DFT results

With LDA, we obtain for trigonal CaMg₂Bi₂ in P3̄m1 (+1.5% uniaxial strain along [0001]) a min. optical phonon freq. at Γ (imag. as negative) of 60.55 cm-1. Calculations on SnSi3O8 in C2/m (+0.5% biaxial strain in the (100) plane) with PBE yield an average volume per atom of 9.1 Å³ per atom. Calculations on orthorhombic NbW₂Mo in Pmmm with RPBE yield an average volume per atom of 16.7 Å³ per atom. Calculations on trigonal Zn₈S₅Se₃ in P3m1 (-1% biaxial strain in the (0001) plane) with PET-MAD-S 1.6 (machine-learned potential) yield an average volume per atom of 20.5 Å³ per atom. With RPBE, we obtain for trigonal InGaAlP₃ in P3m1 (remark: without LO-TO splitting) an ω_max(Γ) of 422 cm-1. Calculations on ZrSi5N8 in I-4 (-1.6% uniaxial strain along [100]) with GFN1-xTB (tight binding) yield a ΔE vs. the undeformed cell of 0.876 meV/atom and a uniaxial normal stress (compression negative) of -1.569 GPa. With PBEsol, we obtain for Cu4In3GaO8 in P2/m (+3% uniaxial strain along [100]) (remark: doubtful) a reciprocal of the direction-averaged inverse hole effective mass of 2.675 m_0. Calculations on orthorhombic Hf₄CN₃ in Cmmm (-3% uniaxial strain along [100]) with PBEsol yield a DOS within ~0.2 eV of EF of 0.249 states/eV per atom, a ΔE vs. the undeformed cell of 15.37 meV/atom and a uniaxial normal stress (compression negative) of -14.03 GPa. Calculations on simple cubic antimony with PBE yield a lattice parameter a of 3.111 Å. As measured, it has a = 3.16 Å (diffraction). Calculations on Ba2N in R-3m with r²SCAN+D3(BJ) (remark: doubtful) yield a lattice parameter a of 3.982 Å. In experiments on it, a = 4.029, c = 22.425 Å (293 K). With PBE, we obtain for trigonal Ta₂N (ditantalum nitride) in P3̄m1 (-3.6% uniaxial strain along [0001]) a calculated bandgap of 0.00 eV. When unstrained Ta2N (hexagonal, P63/mmc) is measured, the band gap is 0 eV (metallic, no gap). Calculations on tetragonal Fe₂CoNi₂ in I4mm with PBEsol yield a largest on-site spin moment of 2.372 Bohr magnetons. Calculations on PbCaSb4O12 in P-31m with PBEsol yield a calculated bandgap of 2.33 eV. Calculations on GeSnSSe in R3m (+2% biaxial strain in the (0001) plane) with HSE06 yield a calculated Eg (direct) of 0.319 eV. Calculations on monoclinic Al₄PAsSb₂ in Cm (+2% biaxial strain in the (100) plane) with PBE+D3(BJ) yield an average volume per atom of 25.8 Å³ per atom. Calculations on rhombohedral RhCo in R3̄m (+1.6% uniaxial strain along [0001], other dimensions held) with MACE-MPA-0 (machine-learned potential) yield a ΔE vs. the undeformed cell of 3.917 meV/atom and a uniaxial normal stress (compression negative) of 5.944 GPa. With WC, we obtain for rhombohedral TiVO₃ in R3̄ a largest on-site spin moment of 1.815 Bohr magnetons. With PBEsol, we obtain for Cu2CdSnO4 in P-3m1 (at 5 GPa) a lattice parameter a of 3.327 Å, a c-axis lattice parameter of 11.45 Å, a mass density of 6.386 g/cc and an average nearest-neighbor distance ⟨dNN⟩ of 1.878 Å. With PBE, we obtain for a 2D sheet of Bi₂InSbS₆ a reciprocal of the direction-averaged inverse hole effective mass of 0.924 m_0. Calculations on orthorhombic GaAl₂PAs₂ in Imm2 with PBE yield a formation energy from the elements of -0.47 eV per atom. Calculations on monoclinic InGa₃O₆ in Cm with HSE06@PBE yield a calculated bandgap of 3.22 eV. In experiments on In0.5Ga1.5O3 (alloy, monoclinic beta-Ga2O3 type (dominant), C2/m), the band gap is 4.55 eV (film). With PBEsol+D3(BJ)-ATM, we obtain for tetragonal Sr₂RuNbO₆ in I4/m (-1.5% biaxial strain in the (001) plane) a calculated bandgap of 0.00 eV. With PET-OMat-S (machine-learned potential), we obtain for cubic InTe (indium monotelluride) in Pm3̄m an isotropic shear modulus μ (Hill approximation) of 3.54 GPa, a Hill Young's modulus EH of 10.27 GPa, a ΔE relative to the B1 phase of 218.8 meV/atom and a polycrystalline Poisson's ratio ν (Hill average) of 0.451. Calculations on orthorhombic TaMnFe in Amm2 (-3% uniaxial strain along [100]) with PET-OMat-S (machine-learned potential) yield an average volume per atom of 12.8 Å³ per atom. With r2SCAN, we obtain for MgCdSnGeO6 in R3 (+3% biaxial strain in the (0001) plane) a perpendicular strain ε⊥ along the (0001) normal of -2.344 %. Calculations on a 2D sheet of TaInPCl with LDA (remark: doubtful) yield a VBM depth below vacuum of 4.32 eV. Calculations on cubic BaCl2 in Fm-3m with PBE yield a min. optical phonon freq. at Γ (imag. as negative) of 116.1 cm-1 and an average electronic part of the relative permittivity of 2.880. With HSE06, we obtain for a 2D sheet of AlI₃ (aluminium iodide) a calculated Eg (direct) of 3.398 eV. Calculations on orthorhombic Ga₄P₃N in Amm2 with LDA yield a min. optical phonon freq. at Γ (imag. as negative) of 74.27 cm-1. Calculations on monoclinic WMoN₃F₃ in Cm with PET-OMat-S (machine-learned potential) yield a min. optical phonon freq. at Γ (imag. as negative) of 51.27 cm-1. Calculations on orthorhombic WMo in Cmme (at 3 GPa) with vdW-DF-cx yield a DOS within ~0.2 eV of EF of 0.553 states/eV per atom and a ⟨vF⟩ of 7.433 10⁵ m/s. With rev-vdW-DF2, we obtain for rhombohedral Pb₂Si₃C₄Ge in R3m a formation energy from the elements of 0.46 eV per atom.